At the PBEsol level, hexagonal close-packed Al shows an elastic modulus C13 of 55.83 GPa, an elastic modulus C33 of 122.8 GPa, an elastic modulus C44 of 14.33 GPa, a Poisson's ratio (Hill) of 0.368, a polycrystalline longitudinal sound velocity of 6.323 km s⁻¹ and a transverse elastic wave velocity in the polycrystal of 2.888 km s⁻¹. In experiments on Al (Fm-3m), the Poisson's ratio is 0.33 (>99.5% pure) and the transverse speed of sound is 3040 m/s (298 K, rolled). In experiments on Al (phase not stated), the longitudinal speed of sound is 6.42 km/s (298 K, orientation average). According to LDA, PdAg3 (P-6m2) has an elastic modulus C13 of 101.1 GPa, an elastic modulus C33 of 259.2 GPa, an elastic modulus C44 of 34.82 GPa, a Poisson's ratio (Hill) of 0.361, a polycrystalline longitudinal sound velocity of 4.408 km s⁻¹ and a transverse elastic wave velocity in the polycrystal of 2.055 km s⁻¹. At the PBE level, tetragonal GaAgY2 (P4/mmm, tetragonal) shows an elastic modulus C13 of 53.27 GPa, an elastic modulus C33 of 98.89 GPa, an elastic modulus C44 of 40.04 GPa, a Poisson's ratio (Hill) of 0.292, a polycrystalline longitudinal sound velocity of 4.169 km s⁻¹ and a transverse elastic wave velocity in the polycrystal of 2.260 km s⁻¹. At the r2SCAN level, VTaC2 (P4/mmm) shows an elastic modulus C13 of 126.8 GPa, an elastic modulus C33 of 714.2 GPa, an elastic modulus C44 of 196.8 GPa, a Poisson's ratio (Hill) of 0.214, a polycrystalline longitudinal sound velocity of 7.773 km s⁻¹ and a transverse elastic wave velocity in the polycrystal of 4.686 km s⁻¹. According to PBEsol, NiZnSn2 (P-3m1) has an elastic modulus C13 of 52.15 GPa, an elastic modulus C33 of 160.3 GPa, an elastic modulus C44 of 46.85 GPa, a Poisson's ratio (Hill) of 0.302, a polycrystalline longitudinal sound velocity of 4.179 km s⁻¹ and a transverse elastic wave velocity in the polycrystal of 2.225 km s⁻¹. At the PBE level, tetragonal CuSn (P4/mmm, tetragonal) (in the unit cell of AlCu) shows an elastic modulus C13 of 283.4 GPa, an elastic modulus C33 of 356.3 GPa and an elastic modulus C44 of 38.79 GPa. At the RPBE level, CaMg2Sb2 (P-3m1) shows an elastic modulus C13 of 18.75 GPa, an elastic modulus C33 of 63.52 GPa, an elastic modulus C44 of 24.88 GPa, a Poisson's ratio (Hill) of 0.229, a polycrystalline longitudinal sound velocity of 4.393 km s⁻¹ and a transverse elastic wave velocity in the polycrystal of 2.606 km s⁻¹. As measured, it has a longitudinal speed of sound of 4.33 km/s (polycrystal) and a transverse speed of sound of 2.716 km/s (polycrystal). At the LDA level, CdZnSn2O6 (R3) shows an elastic modulus C13 of 105.8 GPa, an elastic modulus C33 of 193.8 GPa, an elastic modulus C44 of 32.11 GPa, a Poisson's ratio (Hill) of 0.362, a polycrystalline longitudinal sound velocity of 5.672 km s⁻¹ and a transverse elastic wave velocity in the polycrystal of 2.638 km s⁻¹. At the PBEsol level, rhombohedral InSc2YN4 (R-3m, rhombohedral) shows an elastic modulus C13 of 98.67 GPa, an elastic modulus C33 of 368.8 GPa, an elastic modulus C44 of 105.4 GPa, a Poisson's ratio (Hill) of 0.241, a polycrystalline longitudinal sound velocity of 7.718 km s⁻¹ and a transverse elastic wave velocity in the polycrystal of 4.510 km s⁻¹. According to optB88-vdW, NbTaC2 (P4/mmm) has an elastic modulus C13 of 107.1 GPa, an elastic modulus C33 of 734.3 GPa and an elastic modulus C44 of 183.9 GPa. At the PBE+D3(BJ) level, rhombohedral BiRbO2 (R-3m, rhombohedral) shows an elastic modulus C13 of 40.89 GPa, an elastic modulus C33 of 113.4 GPa, an elastic modulus C44 of 33.83 GPa, a Poisson's ratio (Hill) of 0.270, a polycrystalline longitudinal sound velocity of 4.116 km s⁻¹ and a transverse elastic wave velocity in the polycrystal of 2.311 km s⁻¹. According to PBEsol, rhombohedral ordered Ga0.2Al0.8N (R3m, rhombohedral) has an elastic modulus C13 of 83.26 GPa, an elastic modulus C33 of 428.1 GPa, an elastic modulus C44 of 99.46 GPa, a Poisson's ratio (Hill) of 0.256, a Vickers hardness (empirical model) of 17.45 GPa and a polycrystalline longitudinal sound velocity of 9.560 km s⁻¹. According to LDA+SOC, bct Sn (I4/mmm) has an elastic modulus C13 of 55.84 GPa, an elastic modulus C33 of 76.49 GPa, an elastic modulus C44 of 13.92 GPa, a Poisson's ratio (Hill) of 0.399, a polycrystalline longitudinal sound velocity of 3.113 km s⁻¹ and a transverse elastic wave velocity in the polycrystal of 1.274 km s⁻¹. Measurements on Sn (I41/amd) find a longitudinal speed of sound of 3.32 km/s (293 K, isotropic solid) and a transverse speed of sound of 1.7 km/s (approximate). Measurements on Sn (beta (white tin), I41/amd) find a Poisson's ratio of 0.33. At the optB88-vdW level, 1T-TiSe2 (P-3m1, trigonal) shows an elastic modulus C13 of 15.21 GPa, an elastic modulus C33 of 39.86 GPa, an elastic modulus C44 of 14.38 GPa and a Poisson's ratio (Hill) of 0.229. When it is measured, the C33 is 39 GPa and the C44 is 14.3 GPa. At the r2SCAN level, trigonal ordered In0.75Sc0.25N (P3m1, trigonal) (in the unit cell of In3AlN4) shows an elastic modulus C13 of 145.5 GPa, an elastic modulus C33 of 261.7 GPa, an elastic modulus C44 of 41.32 GPa, a Poisson's ratio (Hill) of 0.383, a polycrystalline longitudinal sound velocity of 6.271 km s⁻¹ and a transverse elastic wave velocity in the polycrystal of 2.734 km s⁻¹. According to PBE, rhombohedral AlYN2 (R3m, rhombohedral) has an elastic modulus C13 of 82.10 GPa, an elastic modulus C33 of 296.1 GPa, an elastic modulus C44 of 2.10 GPa and a Poisson's ratio (Hill) of 0.416. According to r2SCAN, tetragonal WZrC2 (P4/mmm, tetragonal) (in the unit cell of ZrTaC2) has an elastic modulus C13 of 106.2 GPa, an elastic modulus C33 of 534.0 GPa, an elastic modulus C44 of 172.1 GPa, a Poisson's ratio (Hill) of 0.213, a polycrystalline longitudinal sound velocity of 6.873 km s⁻¹ and a transverse elastic wave velocity in the polycrystal of 4.152 km s⁻¹. At the PBE level, ZnO shows an elastic modulus C13 of 93.94 GPa, an elastic modulus C33 of 200.9 GPa, an elastic modulus C44 of 36.82 GPa, a Poisson's ratio (Hill) of 0.357, a polycrystalline longitudinal sound velocity of 5.814 km s⁻¹ and a transverse elastic wave velocity in the polycrystal of 2.744 km s⁻¹. Experimentally, it has a C13 of 106.1 GPa (hexagonal), a C33 of 210.9 GPa (zincite, single crystal, 298 K), a C44 of 42.47 GPa (single crystal, 300 K), a Poisson's ratio of 0.353 (wurtzite, Voigt average from measured single-crystal stiffnesses), a longitudinal speed of sound of 6400 m/s (hexagonal, point group 6mm, single crystal, extensional mode) and a transverse speed of sound of 2.86 km/s (298 K). At the LDA level, ScGa2AlO6 (R3) shows an elastic modulus C13 of 139.8 GPa, an elastic modulus C33 of 348.8 GPa, an elastic modulus C44 of 97.00 GPa, a Poisson's ratio (Hill) of 0.305, a polycrystalline longitudinal sound velocity of 8.270 km s⁻¹ and a transverse elastic wave velocity in the polycrystal of 4.378 km s⁻¹. According to PBE+D3(BJ), trigonal ordered AlSe0.75S0.25 (P3m1, trigonal) has an elastic modulus C13 of 9.63 GPa, an elastic modulus C33 of 35.63 GPa and an elastic modulus C44 of 8.92 GPa. According to GFN1-xTB (tight binding), SnSi7C8 (P3m1) has an elastic modulus C13 of 81.82 GPa, an elastic modulus C33 of 437.4 GPa, an elastic modulus C44 of 98.38 GPa, a Poisson's ratio (Hill) of 0.241, a Vickers hardness (empirical model) of 19.01 GPa and a polycrystalline longitudinal sound velocity of 9.984 km s⁻¹. At the r2SCAN level, rhombohedral ordered Sc0.75In0.25N (R-3m, rhombohedral) shows an elastic modulus C13 of 96.61 GPa, an elastic modulus C33 of 414.5 GPa, an elastic modulus C44 of 118.3 GPa, a Poisson's ratio (Hill) of 0.226, a polycrystalline longitudinal sound velocity of 8.496 km s⁻¹ and a transverse elastic wave velocity in the polycrystal of 5.056 km s⁻¹. At the PBEsol level, tetragonal AlMg (P4/mmm, tetragonal) shows an elastic modulus C13 of 39.31 GPa, an elastic modulus C33 of 100.5 GPa, an elastic modulus C44 of 32.86 GPa, a Poisson's ratio (Hill) of 0.259, a polycrystalline longitudinal sound velocity of 6.728 km s⁻¹ and a transverse elastic wave velocity in the polycrystal of 3.838 km s⁻¹. At the PBE level, Al5P3As2 (I-4m2) shows an elastic modulus C13 of 56.13 GPa, an elastic modulus C33 of 115.7 GPa, an elastic modulus C44 of 56.41 GPa, a Poisson's ratio (Hill) of 0.258, a Vickers hardness (empirical model) of 6.654 GPa and a polycrystalline longitudinal sound velocity of 6.869 km s⁻¹. According to r2SCAN+rVV10, LiNbO3-type TiMgO3 (R3c, rhombohedral) has an elastic modulus C13 of 102.8 GPa, an elastic modulus C33 of 287.6 GPa, an elastic modulus C44 of 81.90 GPa, a Poisson's ratio (Hill) of 0.282, a polycrystalline longitudinal sound velocity of 8.792 km s⁻¹ and a transverse elastic wave velocity in the polycrystal of 4.843 km s⁻¹. When TiMgO3 (ilmenite structure, R-3) is measured, the longitudinal speed of sound is 8.38 km/s (polycrystal) and the transverse speed of sound is 4.49 km/s (polycrystal). At the r2SCAN level, tetragonal ScLiO2 (P4_12_12, tetragonal) shows an elastic modulus C13 of 57.49 GPa, an elastic modulus C33 of 126.4 GPa, an elastic modulus C44 of 31.68 GPa and a Poisson's ratio (Hill) of 0.366. At the PBEsol level, hexagonal ordered Hg0.5Zn0.5S (P6_3mc, hexagonal) shows an elastic modulus C13 of 47.86 GPa, an elastic modulus C33 of 128.5 GPa, an elastic modulus C44 of 19.64 GPa, a Poisson's ratio (Hill) of 0.350, a polycrystalline longitudinal sound velocity of 3.953 km s⁻¹ and a transverse elastic wave velocity in the polycrystal of 1.898 km s⁻¹. At the PBE level, tetragonal B2NP (P-4m2, tetragonal) shows an elastic modulus C13 of 108.3 GPa, an elastic modulus C33 of 492.4 GPa and an elastic modulus C44 of 240.1 GPa. At the PBE+D3(BJ) level, rhombohedral AgLiCl2 (R-3m, rhombohedral) shows an elastic modulus C13 of 35.62 GPa, an elastic modulus C33 of 67.03 GPa, an elastic modulus C44 of 16.04 GPa, a Poisson's ratio (Hill) of 0.351, a polycrystalline longitudinal sound velocity of 3.809 km s⁻¹ and a transverse elastic wave velocity in the polycrystal of 1.824 km s⁻¹. According to PBEsol+U, trigonal ordered ZnSe0.5Te0.5 (P3m1, trigonal) has an elastic modulus C13 of 31.79 GPa, an elastic modulus C33 of 111.5 GPa, an elastic modulus C44 of 21.13 GPa, a Poisson's ratio (Hill) of 0.301, a polycrystalline longitudinal sound velocity of 3.970 km s⁻¹ and a transverse elastic wave velocity in the polycrystal of 2.117 km s⁻¹. According to PBEsol, rhombohedral ordered Hg0.2Cd0.8S (R3m, rhombohedral) has an elastic modulus C13 of 44.57 GPa, an elastic modulus C33 of 94.72 GPa, an elastic modulus C44 of 14.74 GPa, a Poisson's ratio (Hill) of 0.372, a polycrystalline longitudinal sound velocity of 3.950 km s⁻¹ and a transverse elastic wave velocity in the polycrystal of 1.781 km s⁻¹. According to r2SCAN+D4, rhombohedral K3SI (R3, rhombohedral) has an elastic modulus C13 of 9.79 GPa, an elastic modulus C33 of 15.80 GPa, an elastic modulus C44 of 8.29 GPa, a Poisson's ratio (Hill) of 0.305, a polycrystalline longitudinal sound velocity of 3.003 km s⁻¹ and a transverse elastic wave velocity in the polycrystal of 1.592 km s⁻¹.